We ran the study of adsorption in HSE06+D4 (starting from r2SCAN+rVV10's structures) on a (001) slab of triclinic RuMo<sub>2</sub>Se<sub>4</sub> (P-1, no. 2) (slab: large) and found that its adsorption energy of CO by HSE06+D4 is -1.71 eV. When a (111) slab of cubic Li<sub>3</sub>Sb is calculated with r2SCAN+rVV10, the ionization potential is 3.11 eV. Experimentally, Li3Sb (α, Na3As type, P63/mmc) has an ionisation energy of 3.9 eV (photoemissive threshold). When orthorhombic Mg<sub>3</sub>Ni<sub>2</sub>Ga<sub>9</sub> (Immm, no. 71) is calculated with r2SCAN+rVV10, the formation energy is -0.20 eV/atom. We ran r2SCAN+rVV10 on AuSb2 (Pa-3) and found that its computed band gap is 0.00 eV. Experimentally, it has a band gap of 0 eV (a metal, no gap). We ran DD-RSH-CAM with spin-orbit coupling on monoclinic Pb<sub>2</sub>MoO<sub>5</sub> (C2/m, no. 12) and found that its computed excess of the least direct gap over the band gap by DD-RSH-CAM is 0.37 eV. When HfSi2O6 (C2/c) is calculated with G0W0 with the Bethe-Salpeter equation (from r2SCAN), the computed optical gap by G0W0 and the Bethe-Salpeter equation is 7.30 eV, the energy of the lowest direct exciton by G0W0 and the Bethe-Salpeter equation is 7.34 eV and the computed binding energy of the exciton that the optical gap counts is 1.68 eV. When hexagonal Sr<sub>5</sub>Bi<sub>3</sub> (P6<sub>3</sub>/mcm, no. 193) is calculated with r2SCAN+rVV10, the bulk modulus is 31 GPa. We ran r2SCAN on monoclinic Zr<sub>2</sub>CoNi<sub>6</sub> (C2/m, no. 12) and found that its volume is 12.7 Å³/atom.